Calculated properties

tetragonal Ta3Mo5 (space group P-4m2)
functional: PET-OMAD-S (machine-learned potential)
remark: without LO-TO splitting
maximum zone-center phonon frequency (no LO-TO splitting): 242 cm⁻¹

h-BN (space group P63/mmc), at 2 GPa
functional: rev-vdW-DF2
volume per atom: 8.5 Å3/atom
lab value: BN (P63/mmc) at ambient pressure: volume = 9.04 Å³/atom (diffraction)

trigonal Hf2SnS6 (space group P-3m1), at 1 GPa
functional: r2SCAN+D3(BJ)
theoretical band gap: 1.23 eV

K2BaTa2O7 (space group I4/mmm)
functional: r2SCAN
directionally averaged hole effective mass (harmonic mean): 1.709 m₀

monoclinic SbPTeSe2 (space group Cm), on the lattice of SbAsTeSe2
functional: r2SCAN+D3(BJ)
average nearest-neighbour interatomic distance: 2.545 Å
average first-shell bond length around the P site: 2.365 Å

rhombohedral Lu2YBiO6 (space group R3)
functional: HSE06
remark: doubtful: it includes the strain energy of another functional's geometry
ΔE_f: -3.04 eV atom⁻¹

L11 PtPd
functional: AM05
ΔE_f: -0.04 eV atom⁻¹

Zr2AuCu (space group P4/mmm)
functional: HSE06
lowest zone-center optical phonon frequency (negative if imaginary): 49.20 cm⁻¹

tetragonal K2TlVSe4 (space group I-42m), at 1 GPa
functional: r2SCAN
unit-cell parameter a: 7.805 Å
unit-cell parameter c: 7.675 Å
density ρ: 4.614 g/cm³
average nearest-neighbour interatomic distance: 2.617 Å
shortest K–X distance (X in the first shell): 3.226 Å
longest K–X distance (X = first-shell neighbor): 3.226 Å

tetragonal MgHf2Au3 (space group P4/mmm), at 5 GPa
functional: HSE06
lowest zone-center optical phonon frequency (negative if imaginary): 56.16 cm⁻¹

rhombohedral In3Ga2As4Sb (space group R3m), -1% biaxial strain in the (0001) plane
functional: PBEsol
lowest zone-center optical phonon frequency (negative if imaginary): 26.65 cm⁻¹

tetragonal Ca4La4IrRu (space group I4/mmm), +0.5% biaxial strain in the (001) plane
functional: PBEsol
N(E) within ~0.2 eV of E_F: 0.881 states/eV per atom
E_strain: 0.372 meV/atom
mean biaxial stress (tension positive): 0.434 GPa